First-principles data

Calculations on Ti$_4$Si$_2$CN in P$\bar{3}$m1, #164 with r²SCAN yield a N(E) within ~0.2 eV of E$_F$ of 0.374 states/eV per atom.
With HISS, we obtain for SnFe$_3$Ge$_2$ in P6/mmm, #191 (under uniaxial strain of -1.5% in the [11$\bar{2}$0] direction) a magnetization M of 1.34 Bohr magnetons per atom.
Calculations on lead monoselenide (PbSe) in I4/mmm, #139 (under 2 GPa pressure) with LDA yield an average volume per atom of 28.1 Å3/atom. Measurements on PbSe (Fm-3m) at ambient pressure find a volume of 28.45 Å³/atom (120 K, diffraction).
Calculations on ZrTiSb2 in R-3m with PET-OMat-S (machine-learned potential) (remark: without LO-TO splitting) yield a top zone-centre optical mode of 212 1/cm.
With MACE-MPA-0 (machine-learned potential), we obtain for MnPt$_8$ in I4/mmm, #139 (+4.5% [100]/[001] shear strain) a lowest optical phonon frequency at Γ (imaginary shown as negative) of 78.09 1/cm.
Calculations on Pb2CdSnS4 in R-3m with BEEF-vdW yield a directionally averaged hole effective mass (harmonic mean) of 0.369 m_e.
Calculations on TaNi$_6$Sn in P4/mmm, #123 (biaxial ε$_∥$ = +1%, (110) plane) with PBEsol yield a calculated energy band gap of 0.00 eV.
With r²SCAN, we obtain for Na$_3$InI$_5$Cl in P1, #1 a low-frequency dielectric constant of 9.2.
Calculations on YBrCl$_2$ in P1, #1 with rVV10 (remark: doubtful: it relaxed to a cell whose proportions differ from the given one's by over 8%) yield a lowest optical phonon frequency at Γ (imaginary shown as negative) of 44.36 1/cm.
Calculations on Mg3Pb3Se5Te in P3m1 with PET-OMAD-S (machine-learned potential) yield an average volume per atom of 32.4 Å3/atom.
Calculations on YRh3Ga2 in P6/mmm with PBEsol yield a bulk resistivity × MFP, c direction of 6.606 10⁻¹⁶ Ω m², a Hill-averaged Poisson ratio of 0.279, a longitudinal wave velocity of the polycrystalline aggregate of 5.588 km s⁻¹, a transverse elastic wave velocity in the polycrystal of 3.093 km s⁻¹ and a θ$_D$^el of 402.5 K.
Calculations on WPd3 in I4/mmm (+2% uniaxial strain along [110]) with HSE06 (remark: without LO-TO splitting) yield a top zone-centre optical mode of 238 1/cm.
With r²SCAN, we obtain for LaSi3 in Pmmn a mass per unit volume of 4.714 g/cm3, an average distance from each atom to its closest neighbor of 2.647 angstrom, an a-axis length of 4.550 angstrom, a b lattice parameter of 6.021 angstrom, a c-axis lattice parameter of 5.739 angstrom and an average first-shell bond length around the Si site of 2.839 angstrom.
Calculations on Ba3SrTaNbSe9 in P3m1 with HSE06 yield a calculated E$_g$^dir of 0.748 eV.
Calculations on Mg2Si in Fm-3m (+4.5% shear strain between [001] and [110]) with PBEsol on HSE06 bands + SOC yield an isotropically averaged electron mobility μ$_e$ at 300 K of 483.1 cm2/V·s and a directionally averaged hole mobility at 300 K of 269.9 cm2/V·s. Experimentally, unstrained Mg2Si (Fm-3m) has a hole mobility of 65 cm²/(V s) (300 K, Hall mobility). Experimentally, unstrained Mg2Si (antifluorite, Fm-3m) has an electron mobility of 400 cm²/(V s).
With HSE06, we obtain for RuOF in P3m1, #156 (remark: doubtful: it includes the strain energy of another functional's geometry) a ΔE$_f$ of -1.14 eV/atom.
With MS-PBEl, we obtain for ZrSe$_2$Br$_2$ in C2/m, #12 a directionally averaged hole effective mass (harmonic mean) of 2.162 m_e.
Calculations on ordered SnSb$_{1.5}$As$_{1.5}$ in Fmm2, #42 with BEEF-vdW (remark: doubtful: the cell and its end members may not have kept one structure) yield a mixing enthalpy with respect to Pmm2 SnSb$_3$ and Pmm2 SnAs$_3$ of -16.74 meV/atom.
With EAM (force field), we obtain for β-cobalt monoaluminide (biaxial ε$_∥$ = +2%, (111) plane) a lowest optical phonon frequency at Γ (imaginary shown as negative) of 257.9 1/cm.
Calculations on ditungsten nitride (W$_2$N) in P6$_3$/mmc, #194 with PBEsol yield an average volume per atom of 12.0 Å3/atom.
With WC, we obtain for ordered CuIn$_{0.5}$Ga$_{0.5}$Se$_2$ in I$\bar{4}$, #82 a calculated energy band gap of 1.14 eV.
Calculations on LiInSSe in I212121 with r²SCAN+D3(BJ) (remark: without LO-TO splitting) yield a top zone-centre optical mode of 374 1/cm.
Calculations on Ti$_3$Ta$_3$C$_4$N$_2$ in P4mm, #99 with HSE06 yield a calculated energy band gap of 0.00 eV.
Calculations on MgY$_2$Ni$_2$ in Immm, #71 (under 1.5 GPa pressure) with PBEsol yield a lowest optical phonon frequency at Γ (imaginary shown as negative) of 130.3 1/cm.